Computed values

AgSrPO₄ (No. 82), cell parameters taken from CaAgPO₄; r²SCAN+D3(BJ); min. optical phonon freq. at Γ (imag. as negative) -92.53 cm⁻¹; average electronic part of the relative permittivity 2.699; polarization-averaged long-wavelength refractive index 1.643; double refraction (n_e − n_o) -0.020
Ba₃As₂O₈ (No. 166); DSH+SOC; calculated band gap E_g 8.24 eV
HfSe₂ (No. 14); vdW-DF3-opt2; calculated band gap E_g 0.55 eV [experimental value: HfSe2 (P-3m1): band gap 1.1 eV]
NbWSi (Pnma); r²SCAN; D_calc 10.87 g/cm3; average distance from each atom to its closest neighbor 2.528 Å; a-axis length 6.780 Å; b 3.408 Å; c lattice constant 8.064 Å; average of the 9 shortest interatomic distances from the Nb site 2.825 Å